Simulation summary

NbO6Sr2Zr [Amm2], 2 GPa by DFT (PBEsol) -> volume 13.4 Å³/atom
CdPbSeTe [R3m], 2 GPa by DFT (PBE) -> volume 28.1 Å³/atom
Al4As3P [Pmm2], biaxially strained by +2% in the (001) plane by PET-MAD-S 1.6 (machine-learned potential) -> volume 22.8 Å³/atom
Mg3SeTe2 [Imm2], +1.5% [100] uniaxial strain by DFT-LDA -> volume 30.6 Å³/atom
MoS2Se2W [P3m1], biaxially strained by +3% in the (0001) plane by PBE+D3(BJ) -> volume 19.4 Å³/atom
Ba2SrTi3O9 [P4/mmm] by DFT (PBEsol) -> volume 12.3 Å³/atom
Hg3Te4Zn [P-43m] by DFT (PBEsol) -> volume 32.7 Å³/atom
2H-WSe2 [P63/mmc], +1.2% biaxial strain in the (0001) plane by GFN1-xTB (tight binding) -> volume 19.2 Å³/atom; vs experiment: unstrained WSe2 (P63/mmc): volume 20.26 Å³/atom (diffraction)
Al4As3In3P4 [R3m] by r²SCAN+D3(BJ) -> volume 23.3 Å³/atom
Al5CdCu3Mn3 [P4mm] by DFT (PBEsol) -> volume 13.2 Å³/atom
Al3As2BP2 [Pmm2] by SevenNet-l3i5 (machine-learned potential) -> volume 19.3 Å³/atom
nickeline (AsNi) [P6_3/mmc], biaxially strained by +1% in the (10-10) plane by PET-OMat-S (machine-learned potential) -> volume 14.5 Å³/atom; vs experiment: unstrained AsNi (P63/mmc): volume 14.07 Å³/atom (diffraction)
NbW3S8 [P-6m2], -2% biaxial strain in the (0001) plane by GFN1-xTB (tight binding) -> volume 16.4 Å³/atom
c-Si by DFT (PBEsol) -> volume 20.1 Å³/atom; vs experiment: volume 20.02 Å³/atom (298 K, diffraction)
CHfK4O6 [Imm2] by DFT (PBEsol) -> volume 17.4 Å³/atom
rock-salt NaF [Fm-3m], at 2 GPa by DFT (r2SCAN) -> volume 11.6 Å³/atom; vs experiment: NaF (Fm-3m) at ambient pressure: volume 12.49 Å³/atom (341 K, diffraction)
BaSnO2S [P4/mmm] by DFT (PBE) -> volume 18.6 Å³/atom
TiMoS4 [P2/m], +2% biaxial strain in the (001) plane by DFT-LDA -> volume 17.9 Å³/atom
fcc Pd by DFT (PBE) -> volume 15.3 Å³/atom; vs experiment: volume 14.71 Å³/atom (diffraction)
γ-Fe2O4Si, biaxially strained by +1.5% in the (001) plane by PET-OMat-S (machine-learned potential) -> volume 10.4 Å³/atom; vs experiment: unstrained Fe2O4Si (Fd-3m): volume 9.98 Å³/atom (296 K, diffraction)
HfO4Ti [P2_1] by PET-MAD-S 1.6 (machine-learned potential) -> volume 10.6 Å³/atom
MoS8W3 [Imm2] by PET-MAD-S 1.6+D3(BJ) (machine-learned potential) -> volume 17.9 Å³/atom
AgCoO2 [R-3m], -0.75% [0001] uniaxial strain by DFT (PBEsol) -> volume 10.7 Å³/atom
Ge [C2/m] by DFT (PBEsol) -> volume 18.4 Å³/atom; vs experiment: Ge (Fd-3m): volume 22.64 Å³/atom (298 K, diffraction)
GeMgN2 [R3m], biaxially strained by -1% in the (0001) plane by DFT-LDA -> volume 11.5 Å³/atom
RuS4Zr [Cmmm], 2.5 GPa by MACE-MPA-0 (machine-learned potential) -> volume 19.8 Å³/atom
O6Sr2TiZr [I4/m] by DFT (PBE) -> volume 13.2 Å³/atom
C2CrTi [R-3m], biaxially strained by +1% in the (0001) plane by DFT (PBEsol) -> volume 9.1 Å³/atom
alpha-Si3N4 [P31c], +2.4% biaxial strain in the (0001) plane by PET-MAD-S 1.6+D3(BJ) (machine-learned potential) -> volume 10.7 Å³/atom; vs experiment: unstrained Si3N4 (P31c): volume 10.49 Å³/atom (diffraction)
high quartz (O2Si), +1% [0001] uniaxial strain by vdW-DF2 -> volume 14.4 Å³/atom; vs experiment: unstrained O2Si (P6222): volume 13.23 Å³/atom (diffraction)
wurtzite SZn [P6_3mc], +1.5% [0001] uniaxial strain by PET-OMat-S+D3(BJ) (machine-learned potential) -> volume 19.6 Å³/atom; vs experiment: unstrained SZn (P63mc): volume 19.81 Å³/atom (diffraction)
WC-type VN [P-6m2] by revPBE -> volume 8.7 Å³/atom; vs experiment: VN (Fm-3m): volume 8.77 Å³/atom (diffraction)